Calculated properties

Crystal; Space group; Case; Theory; Remark; Calculated smallest direct gap [eV]; experimental value
NaSb; P21/c; (001) surface, 5.6 Å film; DFT-PBE; -; 1.176; bulk NaSb (P21/c): band gap 0.82 eV
SnZrSSe3; Cm; -; HSE06@PBE; -; 1.476; -
sodium iodide (110) surface; Fm-3m; 11.3 Å thick film; TPSS; -; 3.518; bulk NaI (Fm-3m): band gap 5.9 eV (at an uncertain temperature)
NaNO2; Imm2; -; hybrid DFT (HSE06); -; 4.627; optical gap 3.14 eV (293 K)
AlN; -; (001) film, about 10 Å thick, with Sc for the outermost Al; DFT (LDA); -; 0.298; -
AlB2N3 (100) surface; I-4m2; 8.1 Å thick film; HSE06@PBE; -; 2.812; -
Rb2PtC2; P-3m1; (11-20) surface, 11.0 Å film; HSE06@PBE; -; 1.624; -
AlSc2N3 (001) surface; Immm; 13.7 Å thick film; DFT-PBE; -; 0.695; -
InGaSe2; R3m; sheet, 3 layers; r²SCAN+rVV10; -; 1.113; -
alpha-cristobalite silica (001) surface; P41212; 10.6 Å thick film; HSE06@PBE; -; 5.565; bulk SiO2 (P42/mnm): optical gap 8.75 eV (single crystal, 290 K, optical absorption threshold)
BiSbSe2Te; C2/m; sheet, 1 layer; PBE0@PBE; -; 2.255; bulk BiSbSe2Te (tetradymite solid solution, R-3m): band gap 0.3 eV (77 K, scanning tunneling spectroscopy)
β-gallium selenide; -; two-dimensional crystal, layer number N = 1; PBEsol+D3; -; 2.228; bulk GaSe (P63/mmc): smallest direct gap 1.97 eV (powder, diffuse reflectance)
Zn2BaP2; I4/mmm; -; r²SCAN+SOC; doubtful: the gap is so narrow that the bands may be crossed or inverted; 0.620; -
platinum disulfide; P-3m1; two-dimensional crystal, layer number N = 1; PBE+D3(BJ); -; 1.906; -
antifluorite potassium hexachloroplatinate(IV); -; (111) slab, 5.8 Å thick film; HSE06@PBE; -; 3.546; -
HfCaO2F2 (11-20) surface; R3m; 7.3 Å thick film; DFT-PBE; -; 4.864; -